With PET-OMat-S+D3(BJ) (machine-learned potential), we obtain for FeCdBaH6 in #216 a cell volume per atom of 10.7 A^3/atom.

Calculations on GeSi5N8 in #82 (+4.5% biaxial strain in the (100) plane) with GFN1-xTB (tight binding) yield a cell volume per atom of 11.1 A^3/atom.

Calculations on TiHf3S8 in #10 (-0.75% biaxial strain in the (001) plane) with PBE+D3(BJ) yield a cell volume per atom of 20.4 A^3/atom.

With DFT (PBEsol), we obtain for NbTa5N6 in #8 a cell volume per atom of 11.2 A^3/atom.

Calculations on LiCr3O8 in Pnnm (no spin) with DFT (PBEsol) yield a cell volume per atom of 11.5 A^3/atom.

Calculations on AlB3N4 in P-6m2 (at 6 GPa) with MACE-MPA-0+D3(BJ) (machine-learned potential) yield a cell volume per atom of 9.4 A^3/atom.

With DFT (PBE), we obtain for LuAP (LuAlO3) in #160 a cell volume per atom of 11.6 A^3/atom.

Calculations on Si2GeN4 in #11 (-2% uniaxial strain along [100]) with DFT-LDA yield a cell volume per atom of 10.8 A^3/atom.

Calculations on Cs3BrI2 in #12 with PBE+D3(BJ) yield a cell volume per atom of 46.1 A^3/atom.

With DFT-LDA, we obtain for Al2Sc2YN5 in #44 a cell volume per atom of 10.6 A^3/atom.

In experiments on WSe2 (P63/mmc), the volume is 20.26 Å³/atom (diffraction). Calculations on 2H-tungsten diselenide with DFT-LDA yield a cell volume per atom of 19.5 A^3/atom.

Calculations on NbHfO4 in #166 with DFT (PBE) yield a cell volume per atom of 10.7 A^3/atom.

With MACE-MPA-0 (machine-learned potential), we obtain for NiCoFe2 in #47 (-1% uniaxial strain along [010]) a cell volume per atom of 11.5 A^3/atom.

Calculations on FeMn3PrB in #191 with DFT (PBE) yield a cell volume per atom of 13.8 A^3/atom.

With PBE+U, we obtain for MnRbSe2O6 in #186 a cell volume per atom of 17.4 A^3/atom.

With rVV10, we obtain for MgSnSe2 in #187 a cell volume per atom of 33.0 A^3/atom.

With DFT (PBE), we obtain for Hf2ZrSiS8 in Cm a cell volume per atom of 23.7 A^3/atom.

In experiments on unstrained NiSi2 (Fm-3m), the volume is 13.17 Å³/atom (diffraction). Calculations on NiSi2 in Fm-3m (+1.2% uniaxial strain along [001]) with DFT (PBEsol) yield a cell volume per atom of 13.1 A^3/atom.

Calculations on copper cobaltite spinel (-0.8% biaxial strain in the (001) plane) with PET-OMat-S (machine-learned potential) yield a cell volume per atom of 9.5 A^3/atom.

Calculations on K2HgTiTe4 in I-42m with MACE-MPA-0+D3(BJ) (machine-learned potential) yield a cell volume per atom of 32.6 A^3/atom.

Measurements on SiC (R3m) find a volume of 10.35 Å³/atom (diffraction). With PET-MAD-S 1.6 (machine-learned potential), we obtain for silicon carbide (SiC) in #194 a cell volume per atom of 8.3 A^3/atom.

Calculations on MoTiS2Se2 in #156 with rev-vdW-DF2 yield a cell volume per atom of 19.3 A^3/atom.

Calculations on MnNi2 in P-3m1 with DFT-LDA yield a cell volume per atom of 10.0 A^3/atom.

Experimentally, unstrained LaNi5 (P6/mmm) has a volume of 14.42 Å³/atom (diffraction). With DFT (PBEsol), we obtain for CaCu5-type lanthanum pentanickel (+0.8% biaxial strain in the (0001) plane) a cell volume per atom of 13.8 A^3/atom.

With DFT (PBEsol), we obtain for Cd2Li2NP in #160 a cell volume per atom of 15.4 A^3/atom.

Measurements on unstrained ZrO2 (Pca21) find a volume of 11.28 Å³/atom (diffraction). Calculations on ZrO2 in Pca21 (-1.2% uniaxial strain along [001]) with rigid-ion Morse (force field) yield a cell volume per atom of 11.3 A^3/atom.

With DFT (PBEsol), we obtain for Zn2Mg5O7 in #12 a cell volume per atom of 9.5 A^3/atom.

With rev-vdW-DF2, we obtain for ScGe2SbTe5 in #156 (+1.5% biaxial strain in the (0001) plane) a cell volume per atom of 29.7 A^3/atom.

Calculations on Zn2SnGeO6 in R3 with DFT (PBE) yield a cell volume per atom of 11.1 A^3/atom.

Calculations on CoCu in R-3m (-1.5% uniaxial strain along [11-20]) with MACE-MPA-0 (machine-learned potential) yield a cell volume per atom of 11.4 A^3/atom.

Calculations on Fe2La2SrO7 in #107 with PBE+U yield a cell volume per atom of 13.2 A^3/atom.

With DFT (PBE), we obtain for AlIn3B2P6 in #8 a cell volume per atom of 20.0 A^3/atom.